Calculated properties

| Crystal | Symmetry | System | Theory | Volume per atom [A^3/atom] | measured |
|---|---|---|---|---|---|
| intermetallic NiAgAl2 | Fm-3m | - | LDA | 13.3 | - |
| Cd1 Cu2 Ge1 Se2 Te2 | C2 | - | r²SCAN | 25.8 | - |
| Mn2AlB2 MAB phase | Cmmm | - | HSEsol | 8.6 | volume = 9.35 Å³/atom (diffraction) |
| lutetium copper oxide LuCuO2 | R-3m | -1% (10-10) biaxial strain | MACE-MPA-0 (machine-learned potential) | 14.5 | - |
| intermetallic LaMg2Cu2 | I4/mmm | - | optB88-vdW | 20.9 | - |
| MnGaGe | Fmmm | - | MACE-MPA-0 (machine-learned potential) | 15.0 | - |
| barium calcium tin selenide Ba2CaSnSe4 | P2/m | - | PBEsol | 30.4 | - |
| cesium aluminum fluoride CsAlF4 | P4/mmm | - | LDA | 14.2 | CsAlF4 (P-62m): volume = 16.12 Å³/atom (diffraction) |
| TiV3Ru4 | Im-3m | - | PBEsol | 13.3 | - |
| C3 Ge1 Si4 | P-43m | 16 GPa | WC | 11.7 | - |
| Cd4ZnS5 | I-4m2 | - | LDA | 23.0 | - |
| copper titanium phosphide Cu2TiP2 | P-3m1 | - | WC | 14.1 | - |